Simulation summary

According to PBEsol, WMo10 [C2/m] (remark: without LO-TO splitting) has a highest zone-center phonon of 264 cm⁻¹.
At the LDA level, WAl8 intermetallic [I4/mmm] (+2% equibiaxial strain in (001)) shows a volume of 15.7 Å³ per atom.
At the r²SCAN+rVV10 level, NaCa4Ta3O12 [Im-3m] shows a calculated smallest direct gap of 3.500 eV.
At the PBEsol level, Ga7AlN2Sb6 [R3m] shows a density of states within about 0.4 eV of the Fermi level of 0.143 states/eV per atom.
At the HSE06+D3(BJ) level, C4H3N3 [Pc] (under 1.5 GPa pressure) shows a calculated smallest direct gap of 5.562 eV.
According to HSE06, BaGe3Te4 [Pm] (+1.5% biaxial strain in the (100) plane, other dimensions held) has a calculated smallest direct gap of 0.914 eV.
At the rigid-ion Morse (force field) level, Al2TiO5 (aluminum titanium oxide) [Pnnm] (+3% equibiaxial strain in (010), other strain components zero) shows an energy relative to the unstrained cell of 21.72 meV/atom and a mean in-plane stress, positive in tension of 9.224 GPa.
At the PET-MAD-S 1.6 (machine-learned potential) level, TiTa2Mo5 [I4/mmm] shows a volume of 16.3 Å³ per atom.
According to r2SCAN, Nb2MoRu4Ag [P4/mmm] (-3% biaxial strain in the (001) plane) has a volume of 15.2 Å³ per atom.
At the HSE06 level, NaCN [R3m] (remark: doubtful) shows a hole mass (harmonic mean over directions) of 5.635 m_e.
At the PET-OMat-S (machine-learned potential) level, Ti3Ni4 intermetallic [I4/mmm] shows an elastic constant C44 of 66.49 GPa and a Poisson's ratio (Hill average) of 0.338.
At the PET-MAD-S 1.6 (machine-learned potential) level, TaNb2MoW12 intermetallic [Fmmm] (under 4 GPa pressure) shows a volume of 16.0 Å³ per atom.
According to r2SCAN, V4PbSiN2 [P2/m] has a volume of 12.7 Å³ per atom.
At the PBEsol level, TaMoCo5Rh intermetallic [P4/mmm] shows a bulk modulus of 284 GPa.
According to mBEEF, Y4GaInN6 (yttrium gallium indium nitride) [C2/m] (remark: doubtful: it includes the strain energy of another functional's geometry) has a formation energy of -1.18 eV per atom.
At the HSE06 level, TaTiCo3Cu intermetallic [R3m] (remark: doubtful: the cells may be in different spin or electronic states, so their differences needn't come from the stated change) shows a volume of 12.4 Å³ per atom.
At the HSE06 level, ScZrBi [P4/nmm] shows a density of states within about 0.2 eV of the Fermi level of 0.647 states/eV per atom.
At the GFN1-xTB (tight binding) level, In2Al2BP5 [Cm] (+1.2% equibiaxial strain in (010)) shows a volume of 21.4 Å³ per atom.
According to r²SCAN+rVV10, MoS2 (molybdenum sulfide) [Pa-3] (under 2 GPa pressure) has a density of 5.088 g/cm³, a mean distance to the nearest neighbour of 2.454 Å and a shortest distance from Mo to another atom of 2.454 Å. In experiments on MoS2 (molybdenite, P63/mmc) at ambient pressure, the density is 5.05 g/cm³.
According to PBEsol, Ag2CdSiS2Se2 [C2] has an electron effective mass of 0.12 electron masses.
At the r2SCAN level, UPdAs2 (uranium palladium arsenide) [P4/nmm] (remark: doubtful: it includes the strain energy of another functional's geometry) shows a formation energy of -0.78 eV per atom.
At the SevenNet-l3i5 (machine-learned potential) level, MnTe (manganese telluride) [I4/m] (remark: doubtful: the cell is unstable against strain in DFT) shows an elastic constant C44 of 14.90 GPa, a Poisson's ratio (Hill average) of 0.307, a longitudinal speed of sound in a polycrystal of 2.755 km/s, a transverse speed of sound in a polycrystal of 1.454 km/s and an elastic Debye temperature of 160.1 K. In experiments on MnTe (hexagonal, P63/mmc), the longitudinal speed of sound is 3.42 km/s (82 K, in 40 kOe magnetic field), the transverse speed of sound is 1.73 km/s (321 K, in 40 kOe magnetic field) and the Debye temperature is 160 K.
At the PET-OMat-S (machine-learned potential) level, K2SnI6 (potassium tin iodide) [P4/mnc] shows a volume of 44.5 Å³ per atom.
According to PBEsol, CaMgCo4 intermetallic [F-43m] (-0.75% uniaxial strain parallel to [001]) has an energy relative to the unstrained cell of 0.278 meV/atom and a uniaxial stress, positive in tension of -0.740 GPa.
At the HSE06 level, Al2InAs3 (aluminum indium arsenide) [Cmc2_1] (-1.5% uniaxial strain parallel to [001]) shows a calculated band gap of 1.95 eV.
At the PBEsol level, an ultrathin sheet of Bi2O2ClBr (biaxially strained in plane by +2%) (remark: doubtful) shows an electron affinity of 5.02 eV.
According to PBEsol+SOC, NbRuFeIn [F-43m] (+1.5% biaxial strain in the (001) plane) has a density of states within about 0.2 eV of the Fermi level of 0.290 states/eV per atom and a mean Fermi velocity of 1.939 10⁵ m/s.
According to LC-ωPBE, BC8 Si (-1.5% uniaxial strain parallel to [110]) has a volume of 17.6 Å³ per atom. In the lab, unstrained Si (Ia-3) shows a volume of 18.26 Å³/atom (diffraction).
At the MS1 level, TiVIr6 intermetallic [P-6m2] (under 10 GPa pressure) shows a density of states within about 0.2 eV of the Fermi level of 0.568 states/eV per atom.
According to r2SCAN, Zn3SnPb2As3Sb3 [Cm] has a mean distance from the Zn site to its 4 nearest neighbours of 2.588 Å.
At the r2SCAN level, FeIn2S4 (iron indium sulfide) [I-4] shows a magnetic moment of 0.57 μB per atom.
At the PBEsol level, GdYO4 (gadolinium yttrium oxide) [Cm] shows a magnetic moment of 1.17 μB per atom.